Compound	Space group	Case	experimental value	Functional	Remark	Result
Co3Pd	R-3m, no. 166	ε_biax = -2.25% in the (0001) plane, all other strains zero	-	rSCAN	-	density of electronic states g(E) within roughly 0.2 eV on either side of the Fermi level 0.895 states/eV per atom; mean Fermi velocity ⟨vF⟩ 3.526 10⁵ m/s; spin polarisation near the Fermi level -68.32 %; largest local magnetic moment (spin contribution) 1.955 Bohr magnetons
Bi3Sb2Te5	R-3m	-	-	revPBE	-	density of electronic states g(E) within roughly 0.2 eV on either side of the Fermi level 0.560 states/eV per atom
GaInSc2O6	P-3m1, no. 164	(0001) plane strained biaxially by +1.6%	-	rev-vdW-DF2	-	hole effective mass mh* harmonically averaged over directions 0.644 mₑ
CoSe	P6_3/mmc, no. 194	under 2 GPa	-	PET-OMat-S (machine-learned potential)	without LO-TO splitting	highest-frequency Γ mode without LO–TO splitting 232 cm^-1
rhombohedral BiAgSe2	R-3m, no. 166	(10-10) plane strained biaxially by +0.8%	-	PET-OMat-S (machine-learned potential)	-	strain energy 0.701 meV/atom; direction-averaged in-plane stress σip (positive for tension) 0.558 GPa
GaInSSe	P-6m2, no. 187	-2% [0001] uniaxial strain	-	PBE+D3(BJ)	without LO-TO splitting	highest-frequency Γ mode without LO–TO splitting 317 cm^-1
Ti3TaSi4	Pmmm, no. 47	-	-	PET-OMat-S (machine-learned potential)	-	average volume per atom 15.0 A^3/atom
Hg2STe	P3m1, no. 156	-	-	PBEsol	doubtful	arithmetic mean of the Voigt and Reuss shear moduli 12.87 GPa; Young's modulus (Voigt–Reuss–Hill average) 35.40 GPa; elastic tensor component C11 64.68 GPa; elastic tensor component C12 40.08 GPa; elastic tensor component C13 34.19 GPa; elastic tensor component C33 82.34 GPa
Sn2CGe	P-4m2	-	-	PBEsol+SOC	doubtful: it includes the strain energy of another functional's geometry	enthalpy of formation 0.60 eV/atom
In2AsP	P-4m2	-	-	PET-OMAD-S (machine-learned potential)	without LO-TO splitting	highest-frequency Γ mode without LO–TO splitting 297 cm^-1
SnGeBi2Sb2S8	P2, no. 3	-	-	PBE	-	density ρ 5.074 g/cm3; average nearest-neighbor distance 2.626 Å; a-axis lattice constant 6.836 Å; b-axis length 8.216 Å; length of lattice vector c 6.854 Å; β (conventional cell) 109.4 deg
In3As2Sb	P3m1, no. 156	sheared by +3.6% between the [1-100] and [0001] axes	-	PBEsol	-	strain energy 2.362 meV/atom; shear component of the stress tensor 0.693 GPa
AlInSc6N8	Pmmm, no. 47	+1.5% strain along [100], no Poisson relaxation	-	PBE	-	average nearest-neighbor distance 2.198 Å; distance from aluminum to the closest atom in its first coordination shell 2.173 Å; maximum first-shell bond length around aluminum 2.200 Å
Al7Pd3	Im-3m, no. 229	-	-	EAM (force field)	without LO-TO splitting	highest-frequency Γ mode without LO–TO splitting 312 cm^-1
Ga2AlAs3	P3m1	-	-	PBEsol	without LO-TO splitting	highest-frequency Γ mode without LO–TO splitting 363 cm^-1
dhcp Al	-	-	-	PBE	-	lowest zone-center optical phonon frequency (negative if imaginary) 79.37 cm^-1
ZnHgSeTe	R3m, no. 160	fixed CdZnSeTe cell	-	LDA	-	theoretical energy band gap 0.00 eV
HfSSe	-	two-dimensional (2D) nanosheet, biaxially strained in plane by +1.6%	-	PBEsol	without LO-TO splitting	highest-frequency Γ mode without LO–TO splitting 299 cm^-1
PbGeO2	Cm, no. 8	under 2 GPa	-	GLLB-SC	-	me* 0.42 mₑ
FeB	Pnma, no. 62	-0.5% [001] uniaxial strain	FeB (Pnma): a = 5.51, b = 2.95, c = 4.06 Å (powder, room-temperature XRD, on the paper's own axes); unstrained FeB (Pnma): density = 6.71 g/cm³ (X-ray density)	PBEsol	-	a-axis lattice constant 5.324 Å; b-axis length 2.945 Å; length of lattice vector c 3.938 Å; density ρ 7.171 g/cm3; average nearest-neighbor distance 1.952 Å; distance from iron to the closest atom in its first coordination shell 2.111 Å
rock-salt NaCl	Fm-3m	-	volume = 21.99 Å³/atom (293 K, diffraction)	PBE+D4	-	average volume per atom 22.8 A^3/atom
TiLuSi	P4/nmm, no. 129	-	-	PBE	-	average volume per atom 19.5 A^3/atom
W2TaGe3Si3	I4mm, no. 107	-	-	r2SCAN	-	density ρ 10.77 g/cm3; average nearest-neighbor distance 2.649 Å; a-axis lattice constant 3.286 Å; length of lattice vector c 24.30 Å; average distance from the Ta site to its 10 nearest neighbors 2.707 Å
BaSrHf2O6	Pmm2	-	-	RPBE	-	theoretical energy band gap 3.70 eV
MnHfSr2O6	P4/mmm, no. 123	under 10 GPa	-	PBEsol	not the ground state	relative change in volume ΔV/V0 -4.958 %
TiZr2Hf2N5	R-3m, no. 166	-	-	rev-vdW-DF2	doubtful: it includes the strain energy of another functional's geometry	enthalpy of formation -1.94 eV/atom
AlGaCu2O4	P-3m1, no. 164	-	-	rSCAN	doubtful	hole effective mass mh* harmonically averaged over directions 4.138 mₑ
KBr	Fm-3m, no. 225	fixed KI cell	unstrained KBr (Fm-3m): longitudinal speed of sound = 3.08 km/s (at 298 K), transverse speed of sound = 1.7 km/s (at 298 K); unstrained KBr (NaCl structure, Fm-3m): Debye temperature = 172 K (298 K, from elastic constants); unstrained KBr (rocksalt, Fm-3m): Poisson's ratio = 0.3	PBEsol	-	VRH Poisson's ratio 0.133; polycrystalline longitudinal sound velocity 2.180 km s⁻¹; vt (polycrystal) 1.418 km s⁻¹; Debye temperature from elastic constants 132.2 K
tetragonal GeO2	-	sheared by +4.5% between the [100] and [001] axes	-	rigid-ion Morse (force field)	-	strain energy 10.04 meV/atom; shear component of the stress tensor 7.590 GPa
Ru5Si3	Pbam, no. 55	(001) plane strained biaxially by -0.8%	-	PBEsol	-	theoretical energy band gap 0.00 eV
Ge9Si	R3m, no. 160	-	-	LDA	-	enthalpy of formation 0.01 eV/atom
TaInO2	R-3m, no. 166	-	-	PBEsol	-	average volume per atom 15.1 A^3/atom